DFT (r2SCAN) predicts that the cadmium molybdenum nitride CdMoN2 [P63mc] has a theoretical energy band gap of 0.00 eV.

DFT (PBEsol) predicts that the silver iron tin sulfide Ag2FeSnS4 [Fmm2] ((001) plane strained biaxially by +1%) has a volume of 21.9 Å^3/atom. In experiments on unstrained Ag2FeSnS4 (I-42m), the volume is 22.57 Å³/atom (diffraction).

r²SCAN+rVV10 predicts that the Ir-Ru compound IrRu3 [Pm-3m] has an electronic density of states near the Fermi level (within about 0.2 eV) of 0.877 states/eV per atom and an average Fermi velocity of 6.615 10⁵ m/s.

SCAN predicts that NiAs-type zirconium monotelluride has a volume of 23.7 Å^3/atom. As measured, it has a volume of 22.75 Å³/atom (diffraction).